DFT results

zinc-blende CdS (F-43m) by DFT-LDA -> electron effective mass 0.11 mₑ; vs measured: CdS (P63mc): electron mass = 0.21 m_e (average weighted mass)
Ti2NbMo3 (#65), +2.4% biaxial strain in the (001) plane, other dimensions held by DFT (PBEsol) -> mean nearest-neighbour (NN) spacing 2.693 Å, shortest Ti–X distance (X in the first shell) 2.666 Å, largest Ti–ligand distance in the first coordination shell 3.244 Å
antiperovskite Sc3InN by DFT (PBE) -> theoretical density 4.890 g/cm³, mean nearest-neighbour (NN) spacing 2.422 Å, a-axis lattice constant 4.474 Å, average of the 2 shortest interatomic distances from the Sc site 2.237 Å; vs measured: a = 4.45 Å (powder)
NaFeAs (#129), -1% uniaxial strain along [001] by DFT (PBE) (remark: doubtful) -> density of states N(E) averaged over approximately EF ± 0.2 eV 0.500 states/eV per atom, E_strained − E_unstrained 0.300 meV/atom, uniaxial tensile stress (negative in compression) -0.451 GPa
sulvanite Cu3TaS4, on the lattice of Cu3TaSe4 by PET-OMAD-S (machine-learned potential) -> bulk modulus B 28 GPa
CaGaN (#129), +0.8% biaxial strain in the (001) plane by DFT (PBEsol) -> density of states N(E) averaged over approximately EF ± 0.2 eV 0.147 states/eV per atom, E_strained − E_unstrained 0.970 meV/atom, avg. in-plane stress (+ = tension) 1.357 GPa
ordered Ba0.5Sr0.5PtAs (#164) by DFT (PBE) -> density of states N(E) averaged over approximately EF ± 0.2 eV 0.691 states/eV per atom
Pb2BiTaS6 (C2/m) by PET-OMat-S (machine-learned potential) -> cell volume per atom 25.4 A^3/atom
tetragonal γ-LiAlO2, +1% biaxial strain in the (001) plane, other dimensions held by DFT (PBEsol) -> mean nearest-neighbour (NN) spacing 1.816 Å, shortest Al–X distance (X in the first shell) 1.768 Å, largest Al–ligand distance in the first coordination shell 1.781 Å
In2GaP2As (#156), +3% biaxial strain in the (10-10) plane by DFT (PBEsol) -> lattice parameter c 10.41 Å, theoretical density 4.739 g/cm³, mean nearest-neighbour (NN) spacing 2.512 Å, shortest As–X distance (X in the first shell) 2.496 Å, largest As–ligand distance in the first coordination shell 2.605 Å, perpendicular strain ε⊥ along the (10-10) normal -2.099 %
Li3InN2 (#141) by DFT (PBEsol) -> cell volume per atom 11.5 A^3/atom
ordered In0.5Al0.5As0.25Sb0.75 (#25) by PET-OMAD-S (machine-learned potential) -> bulk modulus B 49 GPa
SrHCl (#194) by DFT (PBEsol) (remark: without LO-TO splitting) -> highest phonon wavenumber at q = 0 (without LO–TO splitting) 1024 1/cm
PbTi2ZrO6 (#121) by DFT (PBEsol) -> cell volume per atom 11.4 A^3/atom
Ta2NbSi6 (C222), -2% biaxial strain in the (001) plane by SevenNet-l3i5 (machine-learned potential) -> E_strained − E_unstrained 11.73 meV/atom, avg. in-plane stress (+ = tension) -6.621 GPa
NiAl5 (C2/m), -3% uniaxial strain along [100] by DFT (PBE) -> largest Al–ligand distance in the first coordination shell 2.930 Å, strain averaged over the two transverse directions 1.235 %
TiNbV2N4 (#156), -4.5% biaxial strain in the (0001) plane by PET-OMat-S (machine-learned potential) -> cell volume per atom 11.3 A^3/atom
δ2-MoN, +4.5% biaxial strain in the (0001) plane, other dimensions held by vdW-DF-cx -> density of states N(E) averaged over approximately EF ± 0.2 eV 0.544 states/eV per atom, mean carrier speed at the Fermi energy 6.094 10⁵ m/s
ordered PbZr0.5Ti0.5O3 (#25), +1% biaxial strain in the (001) plane by SCAN -> cell volume per atom 13.8 A^3/atom
ordered Si0.5Sn0.5 (#166) by GFN1-xTB (tight binding) -> cell volume per atom 27.3 A^3/atom
HfNb3S8 (#123), at 5 GPa by PET-OMat-S (machine-learned potential) -> cell volume per atom 18.4 A^3/atom
η-AuSn4 (Ccce), +1% biaxial strain in the (001) plane by revTPSS -> cell volume per atom 25.0 A^3/atom; vs measured: unstrained AuSn4 (Aea2): volume = 24.84 Å³/atom (diffraction)
CsMnI3 (#194) by DFT-LDA -> directional harmonic mean hole mass ⟨1/mh*⟩⁻¹ 2.371 mₑ, maximum atom-resolved spin moment 4.167 μB; vs measured: ordered moment = 3.7 μB (powder, for Mn, neutron diffraction)
Al2CS (R3m), -0.5% uniaxial strain along [1-100] by DFT (PBEsol) -> cell volume per atom 15.3 A^3/atom
MgZnSiO4 (#24) by DFT (PBEsol) -> largest Mg–ligand distance in the first coordination shell 1.970 Å
PtCdInZn (#99) by DFT (PBEsol) -> cell volume per atom 17.7 A^3/atom
WVSe3Te, sheet by DFT (PBE) (remark: doubtful) -> work function Φ 5.36 eV
ordered Cu2Sb0.75As0.25 (#99) by SevenNet-l3i5 (machine-learned potential) -> min. optical phonon freq. at Γ (imag. as negative) 25.44 1/cm
Ir11Ni (#187) by DFT (PBE) -> calculated bandgap energy 0.00 eV
Y2CuGa8 (#123) by r2SCAN meta-GGA -> density of states N(E) averaged over approximately EF ± 0.4 eV 0.350 states/eV per atom
Mo5Ag2 (#69), -0.75% biaxial strain in the (001) plane by EAM (force field) -> E_strained − E_unstrained 2.106 meV/atom, avg. in-plane stress (+ = tension) -2.790 GPa
AuCu3-type MgPd3 by DFT (PBE) (remark: doubtful; without LO-TO splitting) -> highest phonon wavenumber at q = 0 (without LO–TO splitting) 200 1/cm